Computed values

Calculations on WTeO₆ [P4/mbm] with PET-MAD-S 1.6 (machine-learned potential) yield an average volume per atom of 13.0 Å3/atom. Experiment gives MgCl2 (P-3m1) a volume of 22.68 Å³/atom (diffraction). Calculations on MgCl2 [P42/mnm] with GGA-PBE yield an average volume per atom of 23.2 Å3/atom. With PET-OMat-S (machine-learned potential), we obtain for CuAu-I-type GaSb₀.₅As₀.₅ (ε_biax = +0.8% in the (100) plane) an average volume per atom of 27.2 Å3/atom. With SevenNet-l3i5 (machine-learned potential), we obtain for Fe₂Mo₂NbSc [Imm2] (+1% strain applied along the [010] axis) an average volume per atom of 15.6 Å3/atom.